First-principles data

In3Ga2P3As2 in Cm, No. 8, neutral arsenic-site vacancy (VAs) (next to 3 Ga and 1 In), 30-atom host supercell, chemical potentials taken from the elemental phases by r2SCAN => defect formation energy 3.54 eV
LiCrO2 in C2/m, neutral Li vacancy, 32-atom cell, from the pure elements by WC (remark: doubtful: it includes the strain energy of another functional's geometry) => defect formation energy 3.03 eV
Hg3ZnSe2Te2 in P1, No. 1, neutral zinc-site vacancy (VZn), simulation box of 32 atoms by r2SCAN => mean outward shift of the defect site's first shell of neighbours -0.067 Å, largest shift of a host atom 0.275 Å
lautite (CuAsS) by PBE => density of states within about 0.4 eV of the Fermi level 0.100 states/eV per atom
Sn2Ge2Se2TeS in Pm by rVV10 => volume 27.8 Å³/atom
CaBiS2F in P4/nmm, No. 129, 2D form, 2-layer-thick film by r2SCAN+D3(BJ)-ATM => hole mass (harmonic mean over directions) 0.090 m_e
Ni2AsBi in P-6m2, No. 187 by PBEsol => lattice constant a 3.813 Å, lattice constant c 5.204 Å, density 10.17 g/cm³, mean distance to the nearest neighbour 2.466 Å, shortest distance between two atoms 2.373 Å
Li2O in Fm-3m, (111) surface, 5.3 Å film by PBEsol => calculated smallest direct gap 2.897 eV
Cs2SnPbBr6 in P4/mmm by r2SCAN => volume 40.7 Å³/atom
WMoS4 in Pmmn, No. 59, 2D form, 2-layer-thick film by r2SCAN+D3(BJ) => cleavage energy 0.47 J/m2
HfCoNiSi2 in I-4m2, No. 119 by PBE => net moment 0.15 μB/atom
beta-gallium oxide, (100) facet, 18.2 Å thin film by HSE06@PBE => ionization energy 8.40 eV
MnFeCo2 in P4mm, No. 99, (110) facet, 6.9 Å thin film by PBEsol (remark: doubtful) => work function 4.71 eV
B2 IrAl in Pm-3m by r2SCAN+rVV10 (remark: doubtful) => density of states within about 0.4 eV of the Fermi level 0.228 states/eV per atom
CoB (cobalt monoboride) in Pnma, No. 62 by LDA => density of states at the Fermi level 0.104 states/eV per atom
rhombohedral molybdenum disulfide, 2D form, 2-layer-thick film by rSCAN (remark: doubtful) => mean electron mass 0.48 m_e
BaSrZnTeO6 in F-43m, No. 216 by PBEsol+U => shear modulus (Hill average) 67.35 GPa, Young's modulus (Hill average) 173.3 GPa, highest zone-centre vibration of the computed cell 711.7 cm⁻¹, Poisson's ratio (Hill average) 0.286, longitudinal speed of sound in a polycrystal 5.785 km/s, transverse speed of sound in a polycrystal 3.164 km/s
Si2GeSn in P3m1, No. 156, magnesium dopant on a tin site (MgSn), Mg doping level: 25% by PBE => density of states within about 0.4 eV of the Fermi level 0.179 states/eV per atom
Al4SbAs2P in P-42m, No. 111 by PBEsol+D3(BJ) => mean electron mass 0.15 m_e
Zr5CN4 in C2/m, No. 12, neutral nitrogen-site vacancy (VN) (site 2 of 2), simulation box of 30 atoms by r2SCAN => density of states within about 0.4 eV of the Fermi level 0.299 states/eV per atom
In2Ga2AlAs4P in Cm, No. 8 by GFN1-xTB (tight binding) => shear modulus (Hill average) 24.45 GPa, Young's modulus (Hill average) 65.15 GPa, highest zone-centre vibration of the computed cell 366.2 cm⁻¹
Ta4CN in P-3m1, No. 164, neutral carbon on the nitrogen site (CN), simulation box of 24 atoms by PBEsol => density of states within about 0.4 eV of the Fermi level 0.332 states/eV per atom
ZrTiO4 in Pc, (010) surface, 9.9 Å film by WC => calculated band gap 3.56 eV; vs experiment: bulk ZrTiO4 (alloy, Pbcn): band gap 3.65 eV (diffuse reflectance at room temperature)
Pb3S2Te in P-3m1, No. 164, selenium dopant on a tellurium site (SeTe), 1 out of 4 by PBEsol => calculated widest gap near the Fermi level 0.216 eV, calculated gap between filled and empty levels 0.216 eV
GePb3C3Sn in P3m1, No. 156 by PBEsol => energy of formation 1.17 eV/atom
LuNi2B2C (lutetium nickel borocarbide) in I4/mmm, No. 139, aluminum dopant on a nickel site (AlNi), Al doping level: 25% by WC => density of states within about 0.4 eV of the Fermi level 0.350 states/eV per atom
KNaI2 in R-3m, No. 166, (11-20) facet, 7.1 Å thin film by PBE+D4 => electron affinity 2.04 eV
RuIrGaAl in P4mm, No. 99, (110) facet, 8.5 Å thin film by PET-OMat-S (machine-learned potential) => surface energy 1.82 J/m2
AlBN2, 2D form by PBE+D3 => mean in-plane Young's modulus of the sheet 150.4 N/m
ilmenite-type cobalt titanate, (0001) facet, 9.3 Å thin film by PBE => mean distance to the nearest neighbour 1.899 Å, shortest distance between two atoms 1.860 Å
LiNbS3 in R3c, No. 161, (11-20) facet, 6.3 Å thin film by PBE => mean distance to the nearest neighbour 2.327 Å, distance between the film's outermost nuclei 5.458 Å, shortest distance between two atoms 2.204 Å
HfSnO4 in Cmmm, No. 65 by HSE06@PBE => calculated smallest direct gap 3.940 eV